Simulation summary

Sn3Ge3N8 [Pm] by SevenNet-l3i5+D3(BJ) (machine-learned potential) -> incompressibility 99 GPa
WNb3O8 [Immm] by PBEsol -> density of states within about 0.4 eV of the Fermi energy 0.456 states/eV per atom
WHfLi2O6 [R3] by PBE -> hole effective mass (harmonic mean over directions) 2.362 m₀
platinum(IV) selenide, 2D sheet by revPBE -> ionization potential 5.70 eV
ZrHfSr2O6 [Pmm2] by MACE-MPA-0 (machine-learned potential) -> Voigt–Reuss–Hill shear modulus 59.87 GPa, isotropic Young's modulus in the Voigt–Reuss–Hill (VRH) scheme 157.4 GPa, Hill-averaged Poisson ratio 0.315, isotropic aggregate VP 5.995 km/s, vt (polycrystal) 3.116 km/s, Debye temperature from elastic constants 425.1 K
GaInZn2O5 [P6_3/mmc], +4.5% (0001) biaxial strain by HSE06@PBE -> calculated band gap Eg 2.42 eV [experiment: unstrained GaInZn2O5 (P63/mmc): band gap = 3.23 eV (powder, optical gap)]
CdCa3O4 [Cmmm] by GW (G0W0@PBEsol) -> calculated band gap Eg 4.17 eV
BiGaO4 [P3_121] by HSE06@PBE -> calculated band gap Eg 2.40 eV
InGaAlN3 [Imm2] by PBE -> lowest optical-branch frequency at the BZ center (negative for an imaginary mode) 132.0 1/cm
ordered Cd0.5Zn0.5Te [R3m], external pressure of 1 GPa by PBE -> ΔV/V -2.433 %
SnHf2SiO8 [I-4m2], +3% (001) biaxial strain by LDA -> atomic volume 12.1 Å³/atom
iron monoselenide [Cmme], +3% strain applied along the [010] axis by rev-vdW-DF2 -> atomic volume 18.7 Å³/atom [experiment: unstrained FeSe (P4/nmm): volume = 19.68 Å³/atom (293 K, diffraction)]